MnSO4 (space group Cmcm)
functional: DFT (PBEsol)
formation energy per atom: -1.46 eV/atom
measured: formation enthalpy -1066 kJ/mol, or -1.841 eV/atom (orthorhombic, 298 K)

smithsonite (zinc carbonate)
functional: r2SCAN meta-GGA
compression modulus: 136 GPa
measured: bulk modulus 124 GPa

beta-brass (CuZn) (space group Pm-3m)
functional: DFT (PBE)
longitudinal sound velocity: 4.40 km s⁻¹
shear-wave speed: 2.00 km s⁻¹
Debye temperature T<sub>D</sub>: 247 K
measured: Debye temperature 252 K (β' (CsCl type), from Mössbauer second-order Doppler shift, about 49 at.% Zn, 67Zn Mössbauer second-order Doppler)

CuLa<sub>3</sub>O<sub>2</sub>S<sub>3</sub> (space group Pnma)
functional: optB88-vdW
calculated bandgap energy: 1.05 eV

Fe2P-type Pt<sub>2</sub>Ge
functional: DFT (PBE)
mean atomic volume: 15.9 Å3/atom

antifluorite magnesium stannide (space group Fm-3m)
functional: r2SCAN+D3
C<sub>33</sub>: 91.7 GPa
C<sub>44</sub>: 41.9 GPa
C<sub>66</sub>: 41.9 GPa
measured: C44 36.6 GPa (sound velocities)

monoclinic thallium gallium diselenide (space group C2/c), structure relaxed with r2SCAN+rVV10
functional: HSE06 hybrid DFT
calculated bandgap energy: 1.81 eV
measured: band gap 1.93 eV

half-Heusler CoZrSb (space group F-43m)
functional: vdW-DF3-opt2
unit cell dimension a: 6.059 Å
measured: a = 6.068 Å (half-Heusler)

DyVO<sub>4</sub> (dysprosium vanadate) (space group I4<sub>1</sub>/amd), based on the r2SCAN crystal structure
functional: CAM-B3LYP
remark: 4f levels left out
calculated bandgap energy: 7.63 eV
measured: optical gap 3.72 eV (roughly, at an unstated temperature, by diffuse reflectance, on a polycrystal)

beta-K2SO4-type barium orthosilicate
functional: HSE06+D3
calculated smallest direct gap: 6.55 eV

pyrite-type manganese disulfide
functional: HSEsol
calculated smallest direct gap: 2.32 eV

calcite-type manganese carbonate
functional: PBE0
spin moment at the Mn site: 4.32 μ_B
measured: ordered moment 5 μB (calcite, for Mn)

InHg<sub>7</sub>S<sub>6</sub>Cl<sub>5</sub> (space group P-1)
functional: HSE06+D3
calculated bandgap energy: 2.56 eV
measured: InHg7S6Cl5 (triclinic): band gap 2.54 eV

YBCO-124 (Ba2YCu4O8)
functional: DFT (PBE)
spin moment at the Cu site: 0.00 μ_B

W<sub>2</sub>BiSmO<sub>9</sub> (space group Pnma)
functional: r2SCANh
formation energy per atom: -2.48 eV/atom

tiemannite (mercury selenide)
functional: OFR2
C<sub>33</sub>: 60.0 GPa
C<sub>44</sub>: 20.4 GPa
C<sub>66</sub>: 20.4 GPa
measured: C44 22.7 GPa (zinc blende, 292 K, ultrasound)